{"formula": "MgZn3Cd2O6", "sg": "Cm", "xc": "GGA-PBE", "hole mass (harmonic mean over directions) [m_e]": 0.443}
{"formula": "3C-SiC", "sg": "F-43m", "case": "+1% biaxial strain in the (001) plane", "lab value": "unstrained SiC (3C, F-43m): band gap = 2.36 eV (approximate)", "xc": "GW (G₀W₀@PBEsol)", "theoretical band gap [eV]": 2.1}
{"formula": "PdS", "sg": "P42/mmc", "xc": "GGA-PBEsol", "elastic constant C44 [GPa]": 12.81, "Poisson's ratio (Hill average)": 0.417, "longitudinal speed of sound in a polycrystal [km/s]": 4.771, "transverse speed of sound in a polycrystal [km/s]": 1.797, "elastic Debye temperature [K]": 230.1}
{"formula": "C-type La2O3", "lab value": "a = 11.38 Å (bixbyite type), density = 5.898 g/cm³ (cubic)", "xc": "r²SCAN", "lattice constant a [Å]": 11.38, "density [g/cm³]": 5.875, "mean distance to the nearest neighbour [Å]": 2.420, "shortest distance from La to its first shell of neighbours [Å]": 2.417, "longest distance from La to its first shell of neighbours [Å]": 2.502}
{"formula": "Al3InP4", "sg": "P-43m", "xc": "GFN1-xTB (tight binding)", "volume [Å³/atom]": 23}
{"formula": "zabuyelite (Li2CO3)", "sg": "C2/c", "case": "under biaxial strain of -1.5% in the (100) plane", "xc": "GGA-PBE", "remark": "doubtful", "hole mass (harmonic mean over directions) [m_e]": 5.358}
{"formula": "PtGe2", "sg": "I4/mmm", "xc": "AM05", "density of states within about 0.2 eV of the Fermi level [states/eV per atom]": 0.518, "mean Fermi velocity [10⁵ m/s]": 6.830}
{"formula": "Cu2ZnSnO4", "sg": "P-3m1", "case": "under biaxial strain of -0.5% in the (0001) plane", "xc": "GGA-PBEsol", "density of states within about 0.2 eV of the Fermi level [states/eV per atom]": 0.568, "energy relative to the unstrained cell [meV/atom]": 0.456, "mean in-plane stress, positive in tension [GPa]": -0.709}
{"formula": "TaSbO5", "sg": "I4mm", "case": "at a pressure of 20 GPa", "xc": "LDA", "volume [Å³/atom]": 15}
{"formula": "Ge5S3Te2", "sg": "I4/mmm", "xc": "PET-OMat-S (machine-learned potential)", "formation energy [eV/atom]": -0.1}
{"formula": "MgZnSn2O6", "sg": "R3", "case": "under biaxial strain of +2% in the (11-20) plane", "xc": "GGA-PBE", "volume [Å³/atom]": 12}
{"formula": "Ru2PtAgAl", "sg": "I4mm", "case": "+4.5% uniaxial deformation along [110]", "xc": "WC", "density of states within about 0.2 eV of the Fermi level [states/eV per atom]": 1.112, "uniaxial stress, positive in tension [GPa]": 7.296}
{"formula": "YBiCr2O6", "sg": "R3", "xc": "GGA-PBE", "volume [Å³/atom]": 13}
{"formula": "SnS", "sg": "Pnma", "case": "+2% uniaxial deformation along [001]", "lab value": "unstrained SnS (Pnma): band gap = 1.07 eV", "xc": "HSE06@PBE", "remark": "doubtful: the k-points may have missed a band edge, or a crossing of bands", "theoretical band gap [eV]": 1.0}
{"formula": "V4MnSb2", "sg": "I4/mcm", "xc": "GGA-PBE", "formation energy [eV/atom]": -0.1}
{"formula": "GaAs", "lab value": "volume = 22.59 Å³/atom (diffraction)", "xc": "PET-OMat-S (machine-learned potential)", "volume [Å³/atom]": 24}
{"formula": "SnPbSi2O8", "sg": "Imm2", "xc": "mBJ", "mean electron effective mass [m_e]": 0.32}
{"formula": "InAlO3", "sg": "P6_3/mmc", "xc": "GGA-PBEsol", "lattice constant a [Å]": 3.256, "lattice constant c [Å]": 11.91, "density [g/cm³]": 5.767, "mean distance to the nearest neighbour [Å]": 1.940, "shortest distance from In to its first shell of neighbours [Å]": 2.174, "longest distance from In to its first shell of neighbours [Å]": 2.174}
{"formula": "ScMg2TaS6", "sg": "Fm-3m", "xc": "PET-OMAD-S (machine-learned potential)", "remark": "without LO-TO splitting", "highest zone-center phonon frequency [cm-1]": 490}
{"formula": "HfZrTi2O8", "sg": "Pmmm", "case": "+1% biaxial strain in the (001) plane", "xc": "PET-OMat-S (machine-learned potential)", "volume [Å³/atom]": 12}
{"formula": "Ru3Ir", "sg": "Pmm2", "case": "under biaxial strain of +1.5% in the (010) plane", "xc": "rev-vdW-DF2", "density of states within about 0.2 eV of the Fermi level [states/eV per atom]": 0.821, "mean Fermi velocity [10⁵ m/s]": 5.740}
{"formula": "rutile SnO2", "sg": "P4_2/mnm", "case": "under biaxial strain of -2% in the (110) plane", "lab value": "unstrained SnO2 (P42/mnm): volume = 11.97 Å³/atom (diffraction)", "xc": "LDA", "volume [Å³/atom]": 11}
{"formula": "MgZn4SSe4", "sg": "Imm2", "case": "constrained to the MgCd4SSe4 lattice", "xc": "mBJ", "theoretical band gap [eV]": 2.4}
{"formula": "CdZnSe2", "sg": "P-4m2", "xc": "AM05", "hole mass (harmonic mean over directions) [m_e]": 0.180}